{"formula": "orthorhombic Ta2TiC3", "sg": "Immm", "xc": "PBEsol", "electron-phonon resistivity at 300 K [uOhm cm]": 14.1}
{"formula": "LiLa2NbO6", "sg": "P21/c", "case": "-1% biaxial strain in the (001) plane", "xc": "PBEsol", "energy relative to the unstrained structure [meV per atom]": 1.323, "direction-averaged in-plane stress σip (positive for tension) [GPa]": -1.697}
{"formula": "Pt4Si3Ge", "sg": "R3m", "xc": "LDA", "remark": "doubtful", "average DOS within approximately ±0.2 eV of the Fermi level [states/eV per atom]": 0.193}
{"formula": "rhombohedral SrB2HfO6", "sg": "R-3c", "xc": "r2SCAN", "remark": "without LO-TO splitting", "maximum zone-center phonon frequency (no LO-TO splitting) [cm^-1]": 1256}
{"formula": "La2PdCu", "sg": "Fm-3m", "xc": "r2SCAN", "E_f [eV/atom]": -0.44}
{"formula": "orthorhombic In3GaSbAs3", "sg": "Amm2", "case": "under biaxial strain of +3.6% in the (100) plane", "xc": "SevenNet-0 (machine-learned potential)", "remark": "without LO-TO splitting", "maximum zone-center phonon frequency (no LO-TO splitting) [cm^-1]": 181}
{"formula": "monoclinic Ba2TcH7", "sg": "Cm", "xc": "HISS+SOC", "calculated Eg [eV]": 3.17}
{"formula": "HfV5", "sg": "Cmmm", "xc": "r2SCAN", "calculated Eg [eV]": 0.00}
{"formula": "tetragonal Sc3AlN4", "sg": "I4/mmm", "case": "under biaxial strain of -0.5% in the (001) plane", "xc": "PBEsol", "calculated Eg [eV]": 0.26}
{"formula": "tetragonal V3Re5", "sg": "P4/mmm", "xc": "PBEsol", "electron-phonon resistivity at 300 K [uOhm cm]": 19.6}
{"formula": "monoclinic CaMgAsN3", "sg": "P2_1", "xc": "PBEsol", "hole eff. mass (directional harmonic avg.) [mₑ]": 2.373, "Voigt–Reuss–Hill shear modulus [GPa]": 57.70, "polycrystalline Young's modulus (Hill) [GPa]": 149.5, "highest Gamma-point phonon wavenumber of the calculated cell [cm^-1]": 819.7, "mixing enthalpy with respect to Cmc21 Mg2AsN3 and Cmc21 Ca2AsN3 [meV per atom]": -0.573, "VRH Poisson's ratio": 0.296}
{"formula": "orthorhombic CoAu2CuSn2", "sg": "Immm", "case": "uniaxial strain ε = -1.5% along [100]", "xc": "TASK", "remark": "not the ground state; doubtful: the run may have ended in a false, metastable or unconverged electronic or spin state", "average DOS within approximately ±0.2 eV of the Fermi level [states/eV per atom]": 0.557, "degree of spin polarisation around EF [%]": -54.48, "highest spin moment of any atom [Bohr magnetons]": 1.721}
{"formula": "Cu2ZnPbS2Se2", "sg": "Fmm2", "case": "on the lattice of Cu2ZnGeS2Se2", "xc": "PBEsol", "average DOS within approximately ±0.2 eV of the Fermi level [states/eV per atom]": 0.214}
{"formula": "tetragonal CoNiHg2", "sg": "P4/mmm", "xc": "HISS", "remark": "not the ground state", "average volume per atom [Å3/atom]": 15.9}
{"formula": "tetragonal Zr2Pt2GaBi", "sg": "I-42d", "xc": "PBEsol", "bulk modulus [GPa]": 138}
{"formula": "monoclinic SnSi3", "sg": "Cm", "case": "under biaxial strain of +3% in the (001) plane", "xc": "PBEsol", "lowest ω_opt(Γ) (< 0 if imaginary) [cm^-1]": 59.15}
{"formula": "trigonal LiYTe2", "sg": "P-3m1", "xc": "PBEsol", "electron effective mass m* [mₑ]": 0.41}
{"formula": "orthorhombic Cd3STe2", "sg": "Imm2", "case": "-3% biaxial strain parallel to (001), zero out-of-plane strain", "xc": "HSE06", "calculated Eg [eV]": 1.47}
{"formula": "Pt5PdSi3", "sg": "Amm2", "xc": "PET-OMat-S (machine-learned potential)", "remark": "without LO-TO splitting", "maximum zone-center phonon frequency (no LO-TO splitting) [cm^-1]": 388}
{"formula": "hexagonal Ba3SrGa4Si4", "sg": "P-6m2", "xc": "HSE06", "average DOS within approximately ±0.4 eV of the Fermi level [states/eV per atom]": 0.356, "Voigt–Reuss–Hill shear modulus [GPa]": 42.81, "polycrystalline Young's modulus (Hill) [GPa]": 101.6, "C11 [GPa]": 129.9, "C12 [GPa]": 32.39, "C13 [GPa]": 22.27}
{"formula": "trigonal In5AlSb6", "sg": "P3m1", "xc": "HSE06", "average volume per atom [Å3/atom]": 34.1}
{"formula": "Ga2AlN3", "sg": "I-4m2", "case": "-2.25% biaxial strain in the (110) plane", "xc": "r2SCAN", "strain along the (110) plane normal [%]": 2.305}
{"formula": "monoclinic Pt2Ge2TeS", "sg": "P2_1", "xc": "PBEsol0", "mixing enthalpy with respect to P213 PtGeTe and P213 PtGeS [meV per atom]": 72.38}
{"formula": "cubic indium monotelluride", "sg": "Fm-3m", "xc": "OFR2", "average volume per atom [Å3/atom]": 29.2, "lab value": "volume 29.22 Å³/atom (diffraction)"}